Simulation summary

Compound  Space group  Case  Theory  Volume [A^3/atom]  measured
NaCrTcO4  Pm  -  r2SCAN+U  12.1  -
SiB2O5  C2  -  GGA-PBE  15.0  -
Np2Rh2Sn  P4/mbm  -  GGA-PBE  20.9  -
LaMn3V4O12  C2/m  -  PBE+U  10.9  -
Mg3Be4Ti2N6  I4/mmm  -  r²SCAN  10.1  -
NbVP  Pnma  -  GGA-PBE  14.1  -
Cs2CuCo(CN)6  Fm-3m  no spin  r2SCAN+rVV10  17.5  -
LaYGe3  Cmme  -  r²SCAN  24.3  -
Cs2PdBr4  C2/m  -  r²SCAN  41.4  -
TbB2C  Pbam  -  GGA-PBE  10.9  -
ZrO2  Pbcn  -  GGA-PBE  12.7  ZrO2 (P21/c): volume = 11.74 Å³/atom (diffraction)
SrLuCuTe3  Pnma  -  HSE  30.2  -
Ba2Au  R-3m  -  r²SCAN  50.2  -
YPt2Tl  Pmma  -  r²SCAN  21.6  -
Th3Pt4Sb4  I-42m  -  r²SCAN  27.7  -
ScMnNi  Imma  -  r²SCAN  15.0  -
Bi2HfO4Se  P4/mmm  -  r2SCAN+rVV10  15.2  -
Ni2CoTe2  P21/m  -  GGA-PBE  17.7  -
AlSCl  Pmn21  -  r2SCAN+rVV10  23.5  -
RhHgPb  P4/mbm  no spin  r2SCAN+rVV10  21.2  -
Th2AlH4  I4/mcm  -  r2SCAN+D4  13.4  -
RbCaFe4As4  P4/mmm  -  r²SCAN  20.6  -
KAgFe4O8  R3m  -  r2SCAN+U  13.6  -
Tc2MnB3  Pnma  -  r²SCAN  9.5  -
CeRh2Ag  P4/mmm  -  GGA-PBE  18.0  -
Cs3NiO2(O2)2  P-1  -  r2SCAN+U  23.5  -
Li7Lu7Cd2O16  Cm  -  HSE  12.1  -
Mo3CS3  P63/m  -  GGA-PBE  16.1  -
NaLiS  P4/nmm  -  r2SCANh  17.4  -
NaNi12B6  R-3m  -  r²SCAN  9.9  -
Np3Ru2Hg  P4/mmm  -  GGA-PBE  21.1  -
SrMnGeSi  I-4m2  -  r²SCAN  21.2  -